First-principles data

Rh2AlGa [R-3m], 4 + 4 superlattice by r²SCAN → calculated band gap 0.0 eV
chalcopyrite MgSiAs2 [I-42d] by r²SCAN → calculated band gap 1.5 eV [experiment: optical gap = 1.83 eV (at an unstated temperature)]
Cr4AlGa [P4/nmm], 2 + 2 superlattice by AM05 → calculated band gap 0.0 eV
Ni2TeSe3S3 [P31m], 1 + 1 superlattice by HSE06 → calculated band gap 0.0 eV
Zn3Co [I4/mmm] by PBEsol+DMFT → calculated band gap 0.0 eV
Sr2AlInSn3 [Cm], 1 + 1 superlattice by GGA-PBEsol → calculated band gap 0.0 eV
InGaBiAs [Pmm2], 1 + 1 superlattice by vdW-DF3-opt1 → calculated band gap 0.0 eV
Ca2SiGeO6 [R-3m], 2 + 2 superlattice by r²SCAN → calculated band gap 2.8 eV
Mg3ZnSeSTe2 [Pmm2], 1 + 1 superlattice by r²SCAN+D4 → calculated band gap 2.0 eV
MgHfZr [P21/m], 2 + 2 superlattice by HSE06 → calculated band gap 0.0 eV
InSb2Se, ultrathin sheet, two layers, parallel, Sb over Sb by HSE06+D3(BJ) → calculated band gap 0.0 eV
V3Mo3Si2 [R-3], 2 + 2 superlattice by HSE06 → calculated band gap 0.0 eV
Ni2Ga2Al [P-3m1] by HSE12s → calculated band gap 0.0 eV
LaDyCo4B2C2 [Amm2], 1 + 1 superlattice by HSE12 (remark: not the ground state) → calculated band gap 0.0 eV
ZnSnTe2 [R-3m], 2 + 2 superlattice by SG4 → calculated band gap 0.0 eV
Rh3Mg2In [P4/mmm] by HSE12 → calculated band gap 0.0 eV